Q: What does DFT (LDA) give for WSeS [No. 12] (remark: doubtful: it includes the strain energy of another functional's geometry)?
A: The E_f is -0.81 eV/atom.

Q: What does DFT (PBEsol) give for S substituting for N (next to 3 Mo and 3 Nb) in MoNb2N3 [No. 187] (1 in every 12 substituted)?
A: The N(E) within ~0.4 eV of E_F is 0.341 states/eV per atom.

Q: What does vdW-DF-cx give for the (010) surface of TiIrSi2 [Pmc21] (4.6 Å film) (remark: doubtful: it includes the strain energy of another functional's geometry)?
A: The surface energy σ is 1.95 J m⁻².

Task: estimate the DFT (r2SCAN) result for In2AlGaO6 [R3].
Answer: E_f -2.22 eV/atom

Q: What does DFT (PBEsol) give for a neutral Pt antisite on the Si site (next to 4 Hf, 3 Pt and 3 Si) in PtHfSi2 [No. 31] (32-atom host supercell)?
A: The N(E) within ~0.4 eV of E_F is 0.363 states/eV per atom.

Task: estimate the PW91 result for the (001) surface of ramsdellite MnO2 [Pnma] (7.0 Å film) (remark: not the ground state).
Answer: ionisation energy 6.36 eV

Q: What does PET-OMAD-S (machine-learned potential) give for Sn5Si3 [No. 215]?
A: The modulus of rigidity (Hill average) is 23.91 GPa, the modulus of elasticity (Hill average) is 62.09 GPa, the highest Gamma-point phonon wavenumber of the calculated cell is 323.4 cm-1 and the ΔE_mix vs. Fd-3m Si and Fd-3m Sn is 128.0 meV/atom.

Q: What does DFT (LDA) give for Pb substituting for Ga (site 3 of 5) in AlGa5As4Sb2 [No. 1] (1 in every 10 substituted)?
A: The calculated ε(lowest unoccupied) − ε(highest occupied) is 0.000 eV.

Q: What does DFT (r2SCAN) give for Y2GaInN4 [R-3m]?
A: The unit-cell edge length a is 3.355 Å and the c-axis lattice parameter is 31.47 Å.

Q: What does RPBE give for Ta2C [No. 60]?
A: The N(E) within ~0.4 eV of E_F is 0.355 states/eV per atom.

Q: What does DFT (r2SCAN) give for the (11-20) surface of wurtzite InSb [P63mc] (4.6 Å film)?
A: The CBM depth below vacuum is 3.62 eV.
In experiments on InSb (F-43m), the electron affinity is 4.59 eV.

Task: estimate the LAK result for O substituting for N (site 1 of 2) in orthorhombic MgSiN2 [Pna21] (1 in 16) (remark: doubtful: it includes the strain energy of another functional's geometry).
Answer: energy of substitution 1.09 eV

Task: estimate the PBE+D3 result for Ge2CO2 [No. 119].
Answer: modulus of rigidity (Hill average) 49.17 GPa, modulus of elasticity (Hill average) 115.8 GPa, C11 312.1 GPa, C12 -2.74 GPa and C13 25.69 GPa

Task: estimate the optB86b-vdW result for a (001) slab of alpha-SrSi2 (thickness t = 6.5 Å) (remark: doubtful: it includes the strain energy of another functional's geometry).
Answer: surface energy σ 1.02 J m⁻²

Q: What does DFT (PBEsol) give for the (111) surface of Al [Fm-3m] (16.3 Å film)?
A: The surface energy σ is 1.02 J m⁻².
As measured, Al (Fm-3m) has a mean surface energy of 1.1 J/m² (300 K, approximate).

Q: What does DFT (PBEsol) give for a neutral Ga antisite on the In site (6-fold site) in GaInO3 [No. 8] (30-atom host supercell)?
A: The average nearest-neighbor outward relaxation at the defect site is -0.030 Å and the displacement d_max of the most displaced host atom is 0.272 Å.